First-principles data

| Compound | Symmetry | Case | Method | Volume [Å³/atom] | expt. |
|---|---|---|---|---|---|
| Sc$_{2}$N | P6$_{3}$mc, #186 | - | rMS-RPBEl | 16.5 | - |
| LaYSbBi | Cm, #8 | - | PBEsol | 31.9 | - |
| CuSbSe | Pmn2$_{1}$, #31 | - | LDA | 20.5 | - |
| Mg4PdAu3Al2 | C2 | - | PBEsol | 18.2 | - |
| BaPdAgGa | R3m | - | HSE06 | 25.4 | - |
| VSi$_{2}$ | Fddd, #70 | -0.5% biaxial strain in the (100) plane | HSE06 | 12.3 | unstrained VSi2 (P6422): volume = 12.82 Å³/atom (diffraction) |
| Ti2Rh2Co3Ni | Fmmm | -1.2% uniaxial strain along [001] | r2SCAN | 12.1 | - |
| Na$_{2}$MgC$_{2}$O$_{6}$ | R$\bar{3}$m, #166 | - | PBEsol | 10.6 | Na2MgC2O6 (R-3): volume = 10.54 Å³/atom (diffraction) |